First-principles data

compound	symmetry	system	method	remark	atomic volume [Å3/atom]	experiment
InAlAsP	Pmmn	-	PET-OMAD-S (machine-learned potential)	-	19	-
NaIn2GaBr4	No. 10	-	r²SCAN	-	32	-
Mg3Cu3Ge	No. 166	-	HSE	-	17	-
CaRhAl5	P4/mmm	-	r²SCAN	-	18	-
Ag3NiCu2Sn2	No. 38	-	HSE	-	16	-
ZnGeO3	Amm2	-	r²SCAN	-	14	-
Cd3Pt4Hg	No. 139	-	PET-OMAD-S (machine-learned potential)	-	17	-
Yb2O2Se	No. 164	-	MACE-MPA-0 (machine-learned potential)	doubtful: it relaxed to a cell whose proportions differ from the given one's by over 8%	19	volume = 16.41 Å³/atom (diffraction)
Cd2SeTe	No. 115	-1.5% [001] uniaxial strain	r²SCAN	-	32	-
Na3ScO3	No. 221	-	HSE	-	13	-
SrMgZnGa2	I-4m2	-	r²SCAN	-	22	-
Hg3SSeTe	No. 44	-	DFT-LDA	-	29	-
La3CuGe3	Imm2	-3% biaxial strain in the (001) plane	GGA-PBEsol	-	23	-
InGa5PAs5	No. 156	-	r2SCANh+SOC	-	23	-
InB3N4	P-4m2	-	r²SCAN	-	8	-
Ga6PNSb4	No. 21	-	DFT-LDA	-	23	-
Hf5Hg	No. 123	-	MACE-MPA-0 (machine-learned potential)	-	22	-
Cu2InAlTeSe3	No. 1	-	MACE-MPA-0+D3(BJ) (machine-learned potential)	-	24	-
Hf2PtS4Se2	No. 12	-	rVV10	-	23	-
RaNiBr6	No. 166	-	HSE	-	31	-
NbPtCu4	F-43m	+1.6% biaxial strain in the (110) plane	WC	-	13	-
Ge4SSeTe2	R3m	-1% biaxial strain in the (0001) plane	rev-vdW-DF2	-	25	-
Sn3Si6C	No. 44	+2% (001) biaxial strain	rev-vdW-DF2	-	23	-
Ca2VI6	No. 162	-	DFT-LDA	-	35	-
MgHg4SeTe4	No. 160	-	PET-OMAD-S (machine-learned potential)	-	33	-
BaF2	No. 189	-	BLYP	-	19	BaF2 (Fm-3m): volume = 19.86 Å³/atom (diffraction)
LiFePb2O6	No. 146	-	HSE	doubtful	12	-
Be2Zn3S3Se2	No. 160	-	r²SCAN	-	19	-
YMn2Ga2C	P4/mmm	-	r²SCAN	-	15	-
TiCo2Pt	No. 123	-0.75% (001) biaxial strain	GGA-PBEsol	doubtful: the cells may be in different spin or electronic states, so their differences needn't come from the stated change	12	-
Sr2Bi2O7	Imma	-1.6% uniaxial strain along [001]	r2SCAN+D3(BJ)+SOC	-	15	-
Pb5SSe2Te2	No. 107	-	GGA-PBEsol	-	30	-